Simulation summary

Task: estimate the r²SCAN result for beta-WB [Cmcm].
Answer: bulk modulus K 361 GPa
As measured, WB (I41/amd) has a bulk modulus of 381 GPa (powder, radial X-ray diffraction in a diamond anvil cell to 36 GPa).

Task: estimate the r²SCAN+rVV10 result for Ge2MnSe4 [C2/m].
Answer: V/N 25.7 A^3/atom

Q: What does r²SCAN give for a neutral Fe vacancy (V_Fe) in C11b Al2Fe?
A: The net magnetic moment of the vacancy supercell relative to the pristine supercell is 1.05 μB.

Task: estimate the HSE result for Si2BP [I-42d].
Answer: E_f -0.20 eV/atom